First-principles data

We ran r2SCAN+U on Bi₂FeInO₆ (No. 146) and found that its Vzz at the Fe nucleus is 2.92 ×10²¹ V/m², its Fe quadrupolar asymmetry parameter ηQ is 0.01, its Vzz at the In nucleus is 5.94 ×10²¹ V/m², its In quadrupolar asymmetry parameter ηQ is 0.01, its absolute value of the nuclear quadrupole coupling constant of indium is 111 MHz and its position of the highest-frequency peak in the indium NQR spectrum is 18.5 MHz. When RbLiCrO₄ (No. 173) is calculated with DFT-r2SCAN, the Vzz at the Rb nucleus is -3.47 ×10²¹ V/m², the Rb quadrupolar asymmetry parameter ηQ is 0.00, the absolute value of the nuclear quadrupole coupling constant of rubidium is 11.2 MHz, the position of the highest-frequency peak in the rubidium NQR spectrum is 5.61 MHz, the Vzz at the Li nucleus is 0.032 ×10²¹ V/m² and the Li quadrupolar asymmetry parameter ηQ is 0.00. When Tl₄SnTe₃ (No. 140) is calculated with r2SCAN+rVV10, the Vzz at the Tl nucleus is -13.9 ×10²¹ V/m², the Tl quadrupolar asymmetry parameter ηQ is 0.34, the Vzz at the Sn nucleus is -2.50 ×10²¹ V/m² and the Sn quadrupolar asymmetry parameter ηQ is 0.00. When Ba₂LaNbO₆ (No. 14) is calculated with DFT-r2SCAN, the Vzz at the Ba nucleus is -6.59 ×10²¹ V/m², the Ba quadrupolar asymmetry parameter ηQ is 0.52, the absolute value of the nuclear quadrupole coupling constant of barium is 37.6 MHz, the position of the highest-frequency peak in the barium NQR spectrum is 19.6 MHz, the Vzz at the La nucleus is -4.84 ×10²¹ V/m² and the La quadrupolar asymmetry parameter ηQ is 0.68. We ran DFT-r2SCAN on MgAu₆Sn (No. 123) and found that its Vzz at the Mg nucleus is -0.10 ×10²¹ V/m², its Mg quadrupolar asymmetry parameter ηQ is 0.00, its absolute value of the nuclear quadrupole coupling constant of magnesium is 0.505 MHz, its position of the highest-frequency peak in the magnesium NQR spectrum is 0.151 MHz, its Vzz at the Sn nucleus is 4.03 ×10²¹ V/m² and its Sn quadrupolar asymmetry parameter ηQ is 0.00. When K2Au2ThTe4 (C2/m) is calculated with r2SCAN+rVV10, the Vzz at the K nucleus is -0.21 ×10²¹ V/m², the K quadrupolar asymmetry parameter ηQ is 0.41, the absolute value of the nuclear quadrupole coupling constant of potassium is 0.303 MHz, the position of the highest-frequency peak in the potassium NQR spectrum is 0.156 MHz, the Vzz at the Th nucleus is 13.5 ×10²¹ V/m² and the Th quadrupolar asymmetry parameter ηQ is 0.52. When scheelite-type calcium chromate is calculated with DFT-r2SCAN, the Vzz at the Ca nucleus is -1.31 ×10²¹ V/m², the Ca quadrupolar asymmetry parameter ηQ is 0.00, the absolute value of the nuclear quadrupole coupling constant of calcium is 1.29 MHz, the position of the highest-frequency peak in the calcium NQR spectrum is 0.277 MHz, the Vzz at the Cr nucleus is 2.89 ×10²¹ V/m² and the Cr quadrupolar asymmetry parameter ηQ is 0.00. As measured, CaCrO4 (I41/amd) has a quadrupole coupling of 0.96 MHz (for Ca, for ⁴³Ca, by solid-state nuclear magnetic resonance, on a powder). When YPdGa₂Al (No. 119) is calculated with DFT-r2SCAN, the Vzz at the Ga nucleus is -0.51 ×10²¹ V/m², the Ga quadrupolar asymmetry parameter ηQ is 0.11, the absolute value of the nuclear quadrupole coupling constant of gallium is 2.12 MHz, the position of the highest-frequency peak in the gallium NQR spectrum is 1.06 MHz, the Vzz at the Al nucleus is -0.27 ×10²¹ V/m² and the Al quadrupolar asymmetry parameter ηQ is 0.00.